First-principles data

* (100) monoclinic Mo2Rh2Pt5 surface (C2/m, No. 12), 8.2 Å film: r²SCAN avg. NN distance rNN 2.640 Å, separation of the film's two opposite outermost atomic planes 6.708 Å, separation of the closest pair of atoms 2.575 Å
* vacancy-ordered double perovskite Cs2TeBr6: HSE06 E_f -1.22 eV/atom
* orthorhombic MgZnO2 (Pmc21, No. 26), N atom occupying an O lattice site (next to 3 Mg and 1 Zn), 1 in 16: PBEsol calculated max. energy gap near EF 1.292 eV, calculated HOMO-LUMO gap 0.000 eV [measured: MgZnO2 (alloy, P63mc): band gap 4.5 eV (film)]
* Pt2PdGe (Fmmm): r²SCAN N(E) within ~0.4 eV of EF 0.326 states/eV per atom
* Ca3AuIn3Ge2 (P-62m), (10-10) surface, 19.0 Å film: r²SCAN specific surface energy 0.85 J/m²
* tetragonal TaNi4Al5 (P4/mmm, No. 123): r²SCAN unit-cell parameter a 2.853 Å, cell parameter along the c axis 15.57 Å, calculated density 7.218 g/cm^3, avg. NN distance rNN 2.511 Å, separation of the closest pair of atoms 2.468 Å
* tetragonal NbIr2Cu (I4/mmm, No. 139), Fe atom occupying a Cu lattice site, 20% Fe: HISS N(E) within ~0.4 eV of EF 0.306 states/eV per atom, spin polarisation of the electronic states near the Fermi level -1.77 %, M_tot per cell 3.525 μB, max. atomic spin moment ms 3.493 μB
* orthorhombic AuCu3 (Pmmm, No. 47): HSE06 N(E) within ~0.4 eV of EF 0.232 states/eV per atom
* (010) monoclinic Pb3CdSeTe3 surface (Cm, No. 8), 8.8 Å film: LDA EA 4.13 eV
* (10-10) rhombohedral ScRh4Ga3 surface (R-3m, No. 166), 3.7 Å film: HSEsol (remark: doubtful: it includes the strain energy of another functional's geometry) specific surface energy 2.19 J/m²
* cubic TiPdNiAl (F-43m, No. 216), neutral Ti monovacancy, 32-atom cell: SCAN N(E) within ~0.4 eV of EF 0.606 states/eV per atom
* orthorhombic AlPS2Se2 (P222, No. 16), neutral antisite S on the Se sublattice, 24-atom cell, from the pure elements: HSE06+D3(BJ) (remark: doubtful: it includes the strain energy of another functional's geometry) formation energy -0.49 eV